{"formula": "Ir-Rh-Co-Al compound IrRh2CoAl4", "sg": "R-3m", "case": "(10-10)-oriented surface, 6.0 Å slab", "xc": "PBEsol", "magnetization M [Bohr magnetons per atom]": 0.01}
{"formula": "UGeO4", "sg": "I41/a", "xc": "PBEsol+SOC", "magnetization M [Bohr magnetons per atom]": 0.28}
{"formula": "Co3Pd2Ni3", "sg": "R3m", "case": "(11-20) surface, 5.1 Å film", "xc": "PBEsol", "magnetization M [Bohr magnetons per atom]": 1.03}
{"formula": "Co3Cr12Nb4NiTa4", "sg": "C2/m", "xc": "PBEsol", "magnetization M [Bohr magnetons per atom]": 0.08}
{"formula": "Ce-Co-Sn compound Ce6CoSn2", "sg": "P-62m", "xc": "PBEsol", "remark": "doubtful", "magnetization M [Bohr magnetons per atom]": 0.12}
{"formula": "Ba2NiN2", "sg": "I4/mmm", "case": "(001) surface, 18.9 Å film", "xc": "HSE06", "magnetization M [Bohr magnetons per atom]": 0.40}
{"formula": "BaSrOsRhO6", "sg": "R3", "xc": "LAK", "magnetization M [Bohr magnetons per atom]": 0.30}
{"formula": "BrCr2ITe2", "sg": "Pmm2", "xc": "r²SCAN+D3(BJ)", "magnetization M [Bohr magnetons per atom]": 1.01}
{"formula": "Ti-Co-Pd compound Ti4CoPd", "sg": "P4/mmm", "case": "(1 1 0)-oriented surface, 8.5 Å slab", "xc": "PBEsol", "magnetization M [Bohr magnetons per atom]": 0.00}
{"formula": "Co-Au compound CoAu5", "case": "(101) film, around 11 Å thick, {331} surface in the parent cubic setting, substitutional Ag on the outermost Au sites", "xc": "HSE12", "magnetization M [Bohr magnetons per atom]": 0.37}
{"formula": "Fe-Ni-Pt compound Fe3Ni2Pt4", "sg": "Imm2", "xc": "r2SCAN", "magnetization M [Bohr magnetons per atom]": 1.38}
{"formula": "Ti-Ta-Co compound TiTaCo6", "sg": "Pmm2", "xc": "PBEsol", "magnetization M [Bohr magnetons per atom]": 0.55}
{"formula": "manganese cobalt germanide (Mn2Co3Ge)", "sg": "Cmmm", "xc": "vdW-DF2", "magnetization M [Bohr magnetons per atom]": 1.51}
{"formula": "Mg-Ti-Au compound Mg2TiAu3", "sg": "P4/mmm", "case": "(1 1 0)-oriented surface, 8.9 Å slab", "xc": "HSE06", "magnetization M [Bohr magnetons per atom]": 0.24}
{"formula": "double perovskite Ba2CoO6W", "xc": "HSE03", "magnetization M [Bohr magnetons per atom]": 0.30, "observed": "saturation moment per atom 0.21 μB (in a saturating field, 1.6 K, pulsed-field magnetization)"}
{"formula": "AsCuF5", "sg": "C2/c", "case": "sheet, 2 monolayers", "xc": "LDA", "remark": "not the ground state", "magnetization M [Bohr magnetons per atom]": 0.00}
{"formula": "YMo2W2Cu3O12", "sg": "C2/m", "xc": "EV93", "magnetization M [Bohr magnetons per atom]": 0.21}
{"formula": "Fe-Co-Pd compound Fe3Co3Pd", "sg": "I4mm", "xc": "PBEsol", "magnetization M [Bohr magnetons per atom]": 1.91}
{"formula": "manganese gallium germanide (Mn2Ga2Ge)", "sg": "P-3m1", "xc": "r2SCAN", "magnetization M [Bohr magnetons per atom]": 1.03}
{"formula": "rubidium neptunium copper sulfide (RbNpCuS3)", "sg": "Cmcm", "xc": "HISS", "magnetization M [Bohr magnetons per atom]": 0.50}
{"formula": "Co-Pt-Ni compound Co2PtNi2", "sg": "I4/mmm", "case": "(1 1 0)-oriented surface, 7.3 Å slab", "xc": "PBEsol", "magnetization M [Bohr magnetons per atom]": 1.02}
{"formula": "Rh-Ni-Cu compound RhNi5Cu6", "sg": "P2/m", "xc": "HSE06", "remark": "doubtful: the cells may be in different spin or electronic states, so their differences needn't come from the stated change", "magnetization M [Bohr magnetons per atom]": 0.40}
{"formula": "Pd-Ni-Au compound Pd2NiAu", "sg": "R-3m", "case": "(10-10)-oriented surface, 5.6 Å slab", "xc": "HSE06", "magnetization M [Bohr magnetons per atom]": 0.45}
{"formula": "nickel fluoride (NiF3)", "sg": "R-3", "case": "(11-20)-oriented surface, 7.2 Å slab", "xc": "PBEsol", "magnetization M [Bohr magnetons per atom]": 0.25}
{"formula": "Sm-Cd compound SmCd2", "case": "(10-10) film, about 9 Å thick, with lithium in place of the outermost cadmium", "xc": "PBEsol", "magnetization M [Bohr magnetons per atom]": 2.15}
{"formula": "iron fluoride (FeF2)", "case": "(001) film, about 10 Å thick, with hydrogen in place of the outermost fluorine", "xc": "HSE12s", "magnetization M [Bohr magnetons per atom]": 1.33}
{"formula": "calcium nickel oxide (CaNi2O5)", "sg": "Pmmn", "case": "(1 0 0)-oriented surface, 3.6 Å slab", "xc": "r²SCAN+rVV10", "magnetization M [Bohr magnetons per atom]": 0.25}
{"formula": "cobalt nickel zinc germanide (CoNiZnGe)", "sg": "F-43m", "case": "(1 1 0)-oriented surface, 4.0 Å slab", "xc": "r2SCAN", "magnetization M [Bohr magnetons per atom]": 0.47}
{"formula": "Ti2V2GaS8", "sg": "Imm2", "case": "(110) surface, 14.5 Å film", "xc": "PBEsol", "magnetization M [Bohr magnetons per atom]": 0.12}
{"formula": "Co(10-11) surface", "sg": "P6/mmm", "case": "9.8 Å slab", "xc": "HSE06", "magnetization M [Bohr magnetons per atom]": 1.98}
{"formula": "Fe-Ir compound Fe5Ir", "sg": "Cmmm", "xc": "HISS", "magnetization M [Bohr magnetons per atom]": 2.58}
{"formula": "rubidium lithium ruthenium fluoride (RbLiRuF6)", "sg": "P312", "case": "(11-20)-oriented surface, 7.9 Å slab", "xc": "HSEsol", "magnetization M [Bohr magnetons per atom]": 0.37}